First-principles data

rVV10 gives 1T-NbSe2 in P-3m1 (remark: without LO-TO splitting) a highest zone-center phonon of 289 cm⁻¹.

vdW-DF predicts that chalcopyrite MgGeP2 (remark: without LO-TO splitting) has a highest zone-center phonon of 370 cm⁻¹.

rVV10 gives TiSnPtS6 in R3 (+2.4% biaxial strain in the (0001) plane) (remark: doubtful: the cells may differ in a second way, such as a distortion that only some of them made, so their differences needn't come from the stated change; without LO-TO splitting) a highest zone-center phonon of 309 cm⁻¹.

SevenNet-l3i5 (machine-learned potential) predicts that In3Ga2As5 in R3m (+3% biaxial strain in the (0001) plane) (remark: without LO-TO splitting) has a highest zone-center phonon of 222 cm⁻¹. When unstrained In0.6Ga0.4As (alloy, F-43m) is measured, the highest zone-centre phonon is 255 cm⁻¹ (far-infrared reflectivity).

r2SCAN meta-GGA gives Mn7S3Te4 in Imm2, no. 44 (on the lattice of Zn7S3Te4) (remark: without LO-TO splitting) a highest zone-center phonon of 350 cm⁻¹.

DFT (PBEsol) gives AgTlTe in Pnma, no. 62 (+0.8% biaxial strain in the (001) plane) (remark: without LO-TO splitting) a highest zone-center phonon of 142 cm⁻¹.

HSE06 hybrid DFT gives LaAuO2 in R-3m, no. 166 (remark: without LO-TO splitting) a highest zone-center phonon of 641 cm⁻¹.

r2SCAN meta-GGA predicts that In2Al2SbAs3 in P-4m2, no. 115 (+1.5% uniaxial strain along [001], other dimensions held) (remark: without LO-TO splitting) has a highest zone-center phonon of 352 cm⁻¹.